InBP2 (P-4m2), +3% biaxial strain in the (001) plane, other dimensions held
functional: HSE06
calculated band gap Eg: 1.13 eV

IrCo3Si4 (R3), +2% uniaxial strain along [0001]
functional: r²SCAN
ΔE vs. the undeformed cell: 4.434 meV per atom
uniaxial stress (tension positive): 6.133 GPa

γ-VH2 (Fm-3m)
functional: PW91
remark: doubtful: the average over energy may be far from the value at the Fermi level itself, and can even change the other way
electronic density of states near the Fermi level (within about 0.2 eV): 0.479 states/eV per atom

hexagonal LaPd5 (P6/mmm), (0001) in-plane biaxial strain of +1.5%
functional: r²SCAN
electronic density of states near the Fermi level (within about 0.2 eV): 0.814 states/eV per atom
avg. in-plane stress (+ = tension): 2.926 GPa

RbEuBr3 (Cmcm)
functional: PBE+U
maximum atom-resolved spin moment: 6.740 μ_B

α-CdSO4, (001) in-plane biaxial strain of +3%
functional: r²SCAN
ΔE vs. the undeformed cell: 9.310 meV per atom
avg. in-plane stress (+ = tension): 3.968 GPa

PbS (Fm-3m), on the lattice of PbSe
functional: GW (G0W0@LDA)
calculated minimum direct band gap: 1.303 eV
experiment: unstrained PbS (rocksalt, Fm-3m): smallest direct gap = 0.41 eV (300 K, direct)

rhombohedral CaCN2 (R-3m), (0001) in-plane biaxial strain of +0.5%
functional: PBEsol
unit-cell parameter c: 14.74 Å
D_calc: 2.307 g/cm³
nearest-neighbor distance averaged over all atoms: 1.539 Å
shortest bond length from C to its first coordination sphere: 1.235 Å
longest center-to-vertex distance in the C coordination polyhedron: 1.235 Å
εzz (z normal to the (0001) plane): -0.272 %
experiment: unstrained CaCN2 (R-3m): a = 3.701, c = 14.714 Å (diffraction), density = 2.29 g/cm³ (given as specific gravity)

beta-Ti
functional: PBE
electronic density of states near the Fermi level (within about 0.2 eV): 2.306 states/eV per atom
average band velocity magnitude at EF: 2.973 10⁵ m/s

trigonal ordered Ti0.5Zr0.5S2 (P3m1), -1.5% strain applied along the [11-20] axis
functional: PET-MAD-S 1.6+D3(BJ) (machine-learned potential)
ΔE vs. the undeformed cell: 1.928 meV per atom
uniaxial stress (tension positive): -1.967 GPa

tetragonal ZrNbN2 (P4/mmm), -2% strain applied along the [110] axis
functional: PBE
lowest optical-branch frequency at the BZ center (negative for an imaginary mode): 115.6 cm⁻¹

rhombohedral Sn5Bi3 (R3m)
functional: PBEsol
volume: 29.6 Å3/atom

hexagonal FePd (P63/mmc), sheared by +3.6% between the [1-100] and [0001] axes
functional: PBEsol
nearest-neighbor distance averaged over all atoms: 2.603 Å
shortest bond length from Pd to its first coordination sphere: 2.598 Å
longest center-to-vertex distance in the Pd coordination polyhedron: 2.689 Å

trigonal WAl2NbCo8 (P3m1)
functional: PET-OMat-S (machine-learned potential)
shear modulus (VRH average): 63.07 GPa
E_Hill: 171.3 GPa
stiffness matrix element C11: 329.5 GPa
stiffness matrix element C12: 153.7 GPa
stiffness matrix element C13: 128.3 GPa
stiffness matrix element C33: 332.4 GPa

tetragonal Pb2FeNbO6 (P4/mmm), (100) in-plane biaxial strain of +1.5%
functional: PBEsol
calculated band gap Eg: 0.00 eV
experiment: unstrained PbFe0.5Nb0.5O3 (perovskite, Cm): band gap = 2.67 eV (ceramic)

TiO2, sheet
functional: PBE
CBM depth below vacuum: 5.63 eV

trigonal Co2RhPt (P3m1)
functional: MACE-MPA-0 (machine-learned potential)
stiffness matrix element C44: 61.78 GPa
Poisson's ratio νH in the Hill approximation: 0.324
longitudinal wave velocity of the polycrystalline aggregate: 5.126 km/s
aggregate shear-wave velocity VS: 2.615 km/s
Debye characteristic temperature from elastic data: 368.2 K

rhombohedral ordered CdSe0.5Te0.5 (R3m), (0001) in-plane biaxial strain of +1%
functional: PBE
lowest optical-branch frequency at the BZ center (negative for an imaginary mode): 31.79 cm⁻¹

tetragonal ordered Na0.8Li0.2F (I4/mmm)
functional: HSE06+D3(BJ)
calculated minimum direct band gap: 8.239 eV

orthorhombic ordered GaP0.75As0.25 (Amm2)
functional: PET-OMat-S (machine-learned potential)
volume: 21.6 Å3/atom

orthorhombic ordered Hf0.5Ti0.5O2 (Pmc21)
functional: PBEsol
volume: 18.3 Å3/atom

rutile HfO2
functional: r²SCAN
remark: doubtful: it includes the strain energy of another functional's geometry
formation energy per atom: -3.89 eV per atom
experiment: HfO2 (hafnia): formation enthalpy = -1113 kJ/mol (298.15 K)

ordered W0.5Mo0.5Se2, sheet, strained +2% along both in-plane axes
functional: PBEsol
effective mass of electrons: 0.39 m0

rhombohedral Li7TaO6 (R3), -1.5% strain applied along the [1-100] axis
functional: PBE
hole conductivity effective mass (directional harmonic mean): 1.162 m0